{"formula": "SrRh3O6", "sg": "C2/m", "xc": "r²SCAN", "average volume per atom [Å3/atom]": 13.9}
{"formula": "Ir2Cu3", "sg": "R-3m", "xc": "r²SCAN", "average volume per atom [Å3/atom]": 12.9}
{"formula": "Sr12PbBi5PtSc5O36", "sg": "P1", "xc": "r2SCANh", "average volume per atom [Å3/atom]": 13.7}
{"formula": "Sr2Lu4Si9CN16", "sg": "Cm", "case": "no spin", "xc": "r²SCAN", "average volume per atom [Å3/atom]": 12.3}
{"formula": "Mg17Co3O20", "sg": "I4/m", "xc": "HSE06", "average volume per atom [Å3/atom]": 9.3}
{"formula": "AlGeAsO6", "sg": "Pmn21", "xc": "r2SCAN+rVV10", "average volume per atom [Å3/atom]": 9.1}
{"formula": "HfV10O27", "sg": "P1", "xc": "HSE06", "average volume per atom [Å3/atom]": 19.9}
{"formula": "Ba7Cu8AuSi16O48", "sg": "P1", "xc": "HSE06", "average volume per atom [Å3/atom]": 13.9}
{"formula": "half-Heusler LiMgSb", "xc": "r2SCAN+rVV10", "average volume per atom [Å3/atom]": 23.9}
{"formula": "Cs6W2O9", "sg": "Fm-3m", "xc": "r2SCANh", "average volume per atom [Å3/atom]": 26.8}
{"formula": "6R-tantalum disulfide", "xc": "r2SCAN+rVV10", "average volume per atom [Å3/atom]": 19.4, "lab value": "TaS2 (Fmm2): volume 35.06 Å³/atom (diffraction)"}
{"formula": "Zr3Os3GeP2", "sg": "P-62m", "xc": "r²SCAN", "average volume per atom [Å3/atom]": 15.8}
{"formula": "AlH3 (aluminum hydride)", "sg": "Fd-3m", "xc": "HSE06", "average volume per atom [Å3/atom]": 11.4, "lab value": "AlH3 (Pnnm): volume 9.52 Å³/atom (293 K, diffraction)"}
{"formula": "SnTe", "sg": "P63mc", "xc": "r2SCAN+rVV10", "average volume per atom [Å3/atom]": 40.1, "lab value": "SnTe (Fm-3m): volume 31.45 Å³/atom (diffraction)"}
{"formula": "CsK2In2AlSe6", "sg": "C2", "xc": "r2SCAN+rVV10", "average volume per atom [Å3/atom]": 30.9}
{"formula": "Th2Ir2Pt4Ga", "sg": "C2/m", "xc": "r²SCAN", "average volume per atom [Å3/atom]": 18.6}
{"formula": "Ba3LaB24", "sg": "Im-3m", "xc": "r²SCAN", "average volume per atom [Å3/atom]": 10.8}
{"formula": "Ba2CuMgO2TeF", "sg": "P4/nmm", "xc": "HSE06+D3", "average volume per atom [Å3/atom]": 17.9}
{"formula": "KBa2PCl2", "sg": "P63/mmc", "xc": "r²SCAN", "average volume per atom [Å3/atom]": 34.8}
{"formula": "TcSbAs23Te23Se24", "sg": "P1", "xc": "r2SCAN+rVV10", "average volume per atom [Å3/atom]": 28.7}
{"formula": "MoTeSe", "sg": "P-6m2", "xc": "r2SCAN+rVV10", "average volume per atom [Å3/atom]": 23.0}
{"formula": "AsS (arsenic monosulfide)", "sg": "Pbcn", "xc": "r2SCAN+rVV10", "average volume per atom [Å3/atom]": 22.3, "lab value": "AsS (P21/c): volume 24.94 Å³/atom (293 K, diffraction)"}
{"formula": "Zn2Mn3O8", "sg": "P4332", "xc": "r2SCAN+U", "average volume per atom [Å3/atom]": 10.5}
{"formula": "MgF2 (magnesium fluoride)", "sg": "P-3m1", "xc": "r2SCAN+rVV10", "average volume per atom [Å3/atom]": 11.6, "lab value": "MgF2 (P42/mnm): volume 10.87 Å³/atom (diffraction)"}